First-principles data

Al$_{2}$InN$_{3}$ [P$\bar{3}$m1, No. 164] ((0001)-plane biaxial strain: +2%) was studied in PBE, where its volume equals 10 Å³ per atom.

Within PBEsol, Sn3Ge [C2/c] is found to have a lattice constant a of 6.236 Å, a lattice constant b of 16.01 Å, a lattice constant c of 4.246 Å, a density of 7.182 g/cm³, a mean distance to the nearest neighbour of 2.854 Å and a β of the conventional cell of 110.7 °.

Within SevenNet-0 (machine-learned potential), gray tin (elemental tin) is found to have a volume of 37 Å³ per atom. Experiment gives it a volume of 34.19 Å³/atom (diffraction).

Sr$_{2}$TiNbO$_{6}$ [P4/mmm, No. 123] (biaxially strained by +2.25% in the (001) plane, cell otherwise fixed) was studied in PBE, where its mean distance to the nearest neighbour equals 2.174 Å, its shortest distance from Ti to its first shell of neighbours equals 1.996 Å and its longest distance from Ti to its first shell of neighbours equals 2.049 Å.

Within PBEsol, h-tungstic oxide [P6/mmm, No. 191] (at 3 GPa) is found to have a volume of 15 Å³ per atom. As measured, WO3 (P6/mmm) at ambient pressure has a volume of 14.99 Å³/atom (diffraction).

L12 PdAu$_{3}$ [Pm$\bar{3}$m, No. 221] was studied in PBE, where its density of states within about 0.2 eV of the Fermi level equals 0.330 states/eV per atom, its mean Fermi velocity equals 8.172 10⁵ m/s, its shear modulus (Hill average) equals 21.44 GPa, its Young's modulus (Hill average) equals 61.36 GPa, its elastic constant C11 equals 163.4 GPa and its elastic constant C12 equals 140.2 GPa.

Ti$_{2}$PbCN$_{2}$ [P3m1, No. 156] (same cell size and shape as Ti$_{2}$SnCN$_{2}$) was studied in PBE (remark: doubtful), where its density of states within about 0.2 eV of the Fermi level equals 0.122 states/eV per atom.

MnAl$_{2}$Te$_{4}$ [Fmm2, No. 42] (biaxially strained by -2.4% in the (001) plane, cell otherwise fixed) was studied in PBE (remark: doubtful), where its hole mass (harmonic mean over directions) equals 0.333 m_e.

Within PW91, wurtzite CdTe [P63mc] (-1.5% uniaxial strain along [0001]) is found to have a calculated smallest direct gap of 0.599 eV. When CdTe (P63mc) is measured, the band gap is 1.47 eV (film, UV-Vis absorption).

HfCo$_{6}$Ge$_{3}$Si$_{3}$ [P$\bar{6}$m2, No. 187] (+1.5% uniaxial strain parallel to [11$\bar{2}$0]) was studied in PBEsol, where its lattice constant c equals 7.607 Å, its density equals 8.606 g/cm³, its mean distance to the nearest neighbour equals 2.388 Å, its shortest distance from Co to its first shell of neighbours equals 2.346 Å, its longest distance from Co to its first shell of neighbours equals 2.593 Å and its mean transverse strain equals -0.315 %.

Within PBEsol, Pb$_{3}$SnRu$_{2}$O$_{9}$ [P4/mmm, No. 123] ((001)-plane biaxial strain: +1.5%) is found to have a lattice constant a of 4.042 Å, a lattice constant c of 11.85 Å, a density of 9.320 g/cm³, a mean distance to the nearest neighbour of 2.144 Å, a shortest distance from O to its first shell of neighbours of 1.915 Å and a longest distance from O to its first shell of neighbours of 2.055 Å.

Within PBE, AgCuAs2S2 [Pmn21] is found to have a density of states within about 0.4 eV of the Fermi level of 0.095 states/eV per atom.